Simulation summary

Q: What does r2SCAN give for the trigonal NbWCN(11-20) surface (space group P3m1) (5.8 Å slab)?
A: The vacuum work function is 4.34 eV.

Task: estimate the r2SCAN result for the (100) surface of Sc4AlN5 (space group C2/m) (13.5 Å film).
Answer: vacuum work function 3.05 eV

Task: estimate the PBE result for the (111) surface of HgAg3 (space group Pm-3m) (9.4 Å film).
Answer: vacuum work function 4.57 eV

Task: estimate the LDA result for a sheet of 1T-NbSe2 (number of layers: 1).
Answer: vacuum work function 5.03 eV
Measurements on NbSe2 (P63/mmc) find a work function of 5.9 eV.

Q: What does PBE give for a sheet of TiPtSeS2Te (remark: doubtful)?
A: The vacuum work function is 4.61 eV.

Q: What does PBE give for the Ge-IV(110) surface (10.0 Å slab, dangling bonds saturated with H) (remark: doubtful)?
A: The vacuum work function is 4.35 eV.

Q: What does PBE+D3(BJ) give for the (010) surface of AgCuS2 (space group P21/c) (4.8 Å film)?
A: The vacuum work function is 5.80 eV.

Task: estimate the PBE result for the monoclinic Ti2GeSi3(001) surface (space group P2/c) (6.4 Å slab).
Answer: vacuum work function 3.88 eV

Task: estimate the PBEsol result for the (11-20) surface of PbSiGe2 (space group R3m) (6.2 Å film).
Answer: vacuum work function 4.71 eV

Task: estimate the r2SCAN result for the monoclinic TiGeSi(001) surface (space group P2/c) (6.5 Å slab).
Answer: vacuum work function 4.05 eV

Q: What does PBEsol give for the (100) surface of ZrTa2C3 (space group P21/m) (16.6 Å film)?
A: The vacuum work function is 3.56 eV.

Q: What does PBE give for the (110) surface of HfZrN2 (space group P4/mmm) (6.8 Å film)?
A: The vacuum work function is 2.26 eV.